Simulation summary

When AlIn2Ga3N6 in Cm, monoclinic is calculated with HSE06@PBE, the computed E_g^dir is 2.056 eV.
We ran PET-MAD-S 1.6 (machine-learned potential) on La3Pb in Pm-3m and found that its volume per atom is 33.5 Å³/atom.
When HgBe3S3Se in P3m1, trigonal is calculated with PBE, the harmonic mean of the directional hole effective masses is 0.680 m_0, the Hill shear modulus is 41.46 GPa, the E_VRH is 104.5 GPa, the elastic tensor component C11 is 119.5 GPa and the elastic tensor component C12 is 43.00 GPa.
We ran PBEsol on NaAlH4 in P4_2/nmc, tetragonal (remark: without LO-TO splitting) and found that its highest phonon wavenumber at q = 0 (without LO–TO splitting) is 1769 1/cm. Measurements on NaAlH4 (I41/a) find a highest zone-centre phonon of 1762 cm⁻¹ (Raman).
We ran PBEsol on TiSiC2 in R3m, rhombohedral (+0.8% axial strain in the [0001] direction) and found that its energy relative to the unstrained structure is 0.750 meV/atom and its stress along the uniaxial loading direction (positive for tension) is 2.611 GPa.
We ran PBE on WC-type NbN in P-6m2, hexagonal and found that its compression modulus is 315 GPa. Measurements on NbN (hexagonal epsilon-NbN, P63/mmc) find a bulk modulus of 373.3 GPa (ceramic, 300 K, ultrasonic interferometry).
We ran PBE on CaC2-type BaO2 and found that its electron band mass is 0.57 m_0.
When MgTiNi2Bi2 in R3m, rhombohedral ((0001) plane strained biaxially by -1%) is calculated with PBEsol, the strain perpendicular to the (0001) plane is 0.783 %.
When In2SiF6 in Fm-3m is calculated with PBEsol, the compression modulus is 24 GPa.
We ran PET-OMat-S (machine-learned potential) on Ba2NbTiO6 in P4/mmm and found that its volume per atom is 13.8 Å³/atom.
When ScCu2GaO4 in P-3m1, trigonal ((0001) plane strained biaxially by -1.5%) is calculated with PBEsol, the volume per atom is 11.5 Å³/atom.
When a freestanding sheet of TaWS4 is calculated with PBEsol, the unit-cell edge length a is 3.232 Å, the cell length b is 5.614 Å, the average nearest-neighbor distance is 2.416 Å, the vertical distance between the top and bottom atoms is 3.127 Å, the minimum first-shell coordination distance d_min of W is 2.409 Å and the maximum first-shell bond length around tungsten is 2.414 Å.
We ran MACE-MPA-0 (machine-learned potential) on GdGa3O6 in Cm, monoclinic and found that its compression modulus is 124 GPa.
We ran r2SCAN+D3(BJ) on B2NP in Cmm2, orthorhombic and found that its formation energy is -0.32 eV/atom.
We ran PBE on a freestanding sheet of SnGeS4 (uniaxial strain of -1% in the sheet plane, transverse to the shortest primitive vector) and found that its in-plane lateral strain is 0.277 %.
We ran PBE on Hf5N5O2 in C2/m, monoclinic ((001) plane strained biaxially by -0.8%) and found that its maximum first-shell bond length around hafnium is 2.426 Å and its strain perpendicular to the (001) plane is 0.598 %.
When Ba2CaTi3O9 in P-3m1 (on the lattice of Ba2SrTi3O9) is calculated with HSE06, the computed band gap is 3.23 eV.
When chalcopyrite CuGaSe2 in I-42d (+1.6% biaxial strain in the (001) plane) is calculated with PBEsol+U, the computed E_g^dir is 0.340 eV. Experiment gives unstrained CuGaSe2 (I-42d) a band gap of 1.63 eV.
When SnO2 in P4_12_12, tetragonal (P = 6 GPa) is calculated with PET-OMAD-S (machine-learned potential), the relative enthalpy ΔH vs. the P6222 polymorph is -820.5 meV/atom.
When PdNi6Cu2Sn3 in P-3m1, trigonal ((0001) plane strained biaxially by -1.5%) is calculated with PET-OMat-S (machine-learned potential), the volume per atom is 13.3 Å³/atom.
We ran r²SCAN on ScGaAl2P4 in P4/mmm, tetragonal and found that its average DOS within approximately ±0.2 eV of the Fermi level is 0.249 states/eV per atom.
When SnN in Fm-3m is calculated with PBEsol, the average DOS within approximately ±0.2 eV of the Fermi level is 0.456 states/eV per atom, the average Fermi velocity is 8.135 10⁵ m/s, the Hill shear modulus is 47.38 GPa, the E_VRH is 128.2 GPa, the elastic tensor component C11 is 207.4 GPa and the elastic tensor component C12 is 114.6 GPa.
We ran HSE06 on TiPBr in P3m1 (-1.5% biaxial strain in the (0001) plane) and found that its computed E_g^dir is 1.956 eV.
We ran PBE on IrIn2 in Fddd, orthorhombic and found that its volume per atom is 20.5 Å³/atom.